{"compound": "EuAu₃(CN)₆·3H₂O", "space_group": "P6₃/mcm", "method": "hybrid DFT (HSE06)", "theoretical smallest direct band-gap energy E_g,dir [eV]": 0.22}
{"compound": "Tl5LaSe4", "space_group": "C2/m", "method": "hybrid DFT (HSE06)", "theoretical smallest direct band-gap energy E_g,dir [eV]": 1.65, "theoretical band gap with SOC [eV]": 0.67, "theoretical E_g^dir (with SOC) [eV]": 1.40}
{"compound": "VFeBeAl", "space_group": "F-43m", "method": "DFT (r2SCAN)", "theoretical smallest direct band-gap energy E_g,dir [eV]": 0.87}
{"compound": "RaSrCaSeO₆", "space_group": "F-43m", "method": "DFT (r2SCAN)", "theoretical smallest direct band-gap energy E_g,dir [eV]": 3.07, "theoretical band gap with SOC [eV]": 3.07}
{"compound": "NiAl₂Se₄", "space_group": "R-3m", "method": "hybrid DFT (HSE06)", "theoretical smallest direct band-gap energy E_g,dir [eV]": 2.16}
{"compound": "CsCe₂S₆", "space_group": "Amm2", "method": "hybrid DFT (HSE06)", "theoretical smallest direct band-gap energy E_g,dir [eV]": 0.82}
{"compound": "ScCrNbO₆", "space_group": "P-31c", "method": "hybrid DFT (HSE06)", "theoretical smallest direct band-gap energy E_g,dir [eV]": 2.22}
{"compound": "K6Fe3Br14", "space_group": "P1", "method": "hybrid DFT (HSE06)", "theoretical smallest direct band-gap energy E_g,dir [eV]": 2.45}
{"compound": "AgRhF4", "space_group": "Cmmm", "method": "DFT (r2SCAN)", "theoretical smallest direct band-gap energy E_g,dir [eV]": 1.28}
{"compound": "AsN", "space_group": "C2/m", "method": "hybrid DFT (HSE06)", "theoretical smallest direct band-gap energy E_g,dir [eV]": 2.82, "theoretical band gap with SOC [eV]": 2.14, "theoretical E_g^dir (with SOC) [eV]": 2.77}
{"compound": "CsLi₇(P₂O₇)₂", "space_group": "P-1", "method": "DFT (r2SCAN)", "theoretical smallest direct band-gap energy E_g,dir [eV]": 6.13}
{"compound": "C₁₆H₁₄Br₂CuN₂O₄", "space_group": "C2/c", "method": "hybrid DFT (HSE06)", "theoretical smallest direct band-gap energy E_g,dir [eV]": 2.59}
{"compound": "Rb₃NpF₆", "space_group": "P2₁/c", "method": "hybrid DFT (HSE06)", "theoretical smallest direct band-gap energy E_g,dir [eV]": 2.43}
{"compound": "Ba₂CaWN₄", "space_group": "Fddd", "method": "hybrid DFT (HSE06)", "theoretical smallest direct band-gap energy E_g,dir [eV]": 2.90, "theoretical band gap with SOC [eV]": 2.87, "theoretical E_g^dir (with SOC) [eV]": 2.90}
{"compound": "TlCoCrF₆", "space_group": "Cm", "method": "hybrid DFT (HSE06)", "theoretical smallest direct band-gap energy E_g,dir [eV]": 3.85, "theoretical band gap with SOC [eV]": 3.82}
{"compound": "C4H3BrN2O", "space_group": "P21/c", "method": "hybrid DFT (HSE06)", "theoretical smallest direct band-gap energy E_g,dir [eV]": 3.39, "theoretical band gap with SOC [eV]": 3.39}
{"compound": "BaGdZn3GaO7", "space_group": "P63mc", "method": "hybrid DFT (HSE06)", "theoretical smallest direct band-gap energy E_g,dir [eV]": 3.88}
{"compound": "Tl₂HgSnSe₄", "space_group": "I-42m", "method": "hybrid DFT (HSE06)", "theoretical smallest direct band-gap energy E_g,dir [eV]": 1.13, "theoretical band gap with SOC [eV]": 0.91, "theoretical E_g^dir (with SOC) [eV]": 0.91, "measured": "band gap 1.26 eV"}
{"compound": "Ce(HPO₃)₂", "space_group": "P-3m1", "method": "hybrid DFT (HSE06)", "theoretical smallest direct band-gap energy E_g,dir [eV]": 3.24, "theoretical band gap with SOC [eV]": 3.15}
{"compound": "ordered K₀.₄Li₀.₆I", "space_group": "C2/m", "method": "r2SCAN+rVV10", "theoretical smallest direct band-gap energy E_g,dir [eV]": 4.64, "theoretical band gap with SOC [eV]": 4.38}
{"compound": "SrAgZnF₆", "space_group": "C2/c", "method": "hybrid DFT (HSE06)", "theoretical smallest direct band-gap energy E_g,dir [eV]": 2.96}
{"compound": "SrAu₂(SO₄)₄", "space_group": "C2/c", "method": "hybrid DFT (HSE06)", "theoretical smallest direct band-gap energy E_g,dir [eV]": 3.56, "theoretical band gap with SOC [eV]": 3.58, "theoretical E_g^dir (with SOC) [eV]": 3.63}
{"compound": "FrH₅I₂O₆F₄", "space_group": "P2₁/c", "method": "DFT (r2SCAN)", "theoretical smallest direct band-gap energy E_g,dir [eV]": 4.52, "theoretical band gap with SOC [eV]": 4.40, "theoretical E_g^dir (with SOC) [eV]": 4.40}
{"compound": "NaCSO₃Cl₃·H₂O", "space_group": "P2₁/c", "method": "r2SCAN+rVV10", "theoretical smallest direct band-gap energy E_g,dir [eV]": 5.06}